Formula & Symmetry & Case & Functional & Cell volume per atom [Å^3/atom] & measured \\
\hline
Ba$_2$BiBr & R$\bar{3}$m, No. 166 & - & SevenNet-l3i5 (machine-learned potential) & 42.4 & - \\
ZrNb$_4$Co & P4/mmm, No. 123 & - & r2SCAN meta-GGA & 17.4 & - \\
Y$_3$Ni$_2$Ag$_3$ & P$\bar{6}$2m, No. 189 & +1% (0001) biaxial strain & r2SCAN meta-GGA & 20.5 & - \\
C$_9$H$_6$CrO$_3$ & P2$_1$/m, No. 11 & at 2 GPa & PET-OMat-S+D3(BJ) (machine-learned potential) & 9.7 & C9H6CrO3 (P21/m) at ambient pressure: volume = 11.10 Å³/atom (100 K, diffraction) \\
RuCo$_2$NiSi$_2$ & P3m1, No. 156 & - & PET-OMat-S (machine-learned potential) & 11.4 & - \\
In2AlBN4 & Pm & - & r2SCAN meta-GGA & 11.5 & - \\
CaI2 & Pnma & - & r2SCAN meta-GGA & 42.4 & - \\
ordered PbS$_{0.625}$Se$_{0.125}$Te$_{0.25}$ & P2/m, No. 10 & +1.5% [001] uniaxial strain & PET-MAD-S 1.6 (machine-learned potential) & 29.3 & - \\
In$_4$GaP$_4$Bi & R3m, No. 160 & - & SevenNet-0 (machine-learned potential) & 27.7 & - \\
Sc$_2$H$_2$IBr$_3$ & P3m1, No. 156 & - & rev-vdW-DF2 & 20.4 & - \\
ZrNiSi & Pnma, No. 62 & - & r2SCAN meta-GGA & 14.9 & - \\
Cd$_2$SnSSe$_2$ & P$\bar{3}$m1, No. 164 & - & r²SCAN+rVV10 & 23.1 & - \\
BaAg$_2$TiSSe$_3$ & Cm, No. 8 & - & r²SCAN-L & 26.5 & - \\
Zr$_6$C$_2$O & P4$_2$/mnm, No. 136 & - & HSE06 hybrid DFT & 16.5 & - \\
TiZr$_2$Cu & P4mm, No. 99 & - & DFT (PBEsol) & 18.0 & - \\
CuLi8 & I4/mmm & - & BEEF-vdW & 17.4 & - \\
Pb$_3$SnS$_4$ & Cmmm, No. 65 & - & PET-MAD-S 1.6 (machine-learned potential) & 26.3 & - \\
C$_{16}$H$_{11}$ClO & P1, No. 1 & - & r²SCAN+D3(BJ) & 9.9 & volume = 10.22 Å³/atom (100 K, diffraction) \\
Hg3Zn3S4Se2 & P3m1 & - & r2SCAN meta-GGA & 23.8 & - \\
Au$_3$Cu & Pmmn, No. 59 & - & r2SCAN meta-GGA & 16.2 & Au3Cu (Pm-3m): volume = 17.07 Å³/atom (diffraction) \\
Ag$_4$CuIn$_3$ & P3m1, No. 156 & - & MACE-MPA-0 (machine-learned potential) & 19.8 & - \\
ZnN$_6$ & C2, No. 5 & at 2 GPa & r2SCAN meta-GGA & 12.9 & - \\
CaMg$_2$S$_3$ & C2/m, No. 12 & - & WC & 19.3 & - \\
Ba2LaNbO6 & C2/m & -3% uniaxial strain along [010] & HSE06 hybrid DFT & 15.8 & unstrained Ba2LaNbO6 (C2/m): volume = 15.61 Å³/atom (300 K, diffraction) \\
HfNbN & P4/nmm, No. 129 & - & rSCAN & 13.9 & - \\
InGaO$_3$ II & - & - & SOGGA & 11.5 & volume = 11.42 Å³/atom (diffraction) \\
ordered Mg$_{0.25}$Cd$_{0.75}$S$_{0.25}$Te$_{0.75}$ & P3m1, No. 156 & - & DFT (PBEsol) & 31.0 & - \\
HfSe$_3$ & Cmcm, No. 63 & -1% (010) biaxial strain & r²SCAN+D3(BJ) & 23.5 & - \\
TlPtSbO$_6$ & P312, No. 149 & - & r2SCAN meta-GGA & 12.6 & - \\
beta-BeO & - & -2% [100] uniaxial strain & MACE-MPA-0 (machine-learned potential) & 7.2 & unstrained BeO (P42/mnm): volume = 6.97 Å³/atom (diffraction) \\
W & Fd$\bar{3}$m, No. 227 & - & PET-OMat-S (machine-learned potential) & 16.8 & W (Im-3m): volume = 15.85 Å³/atom (298 K, diffraction) \\
Na$_2$HI & P4/mmm, No. 123 & - & r2SCAN meta-GGA & 27.4 & - \\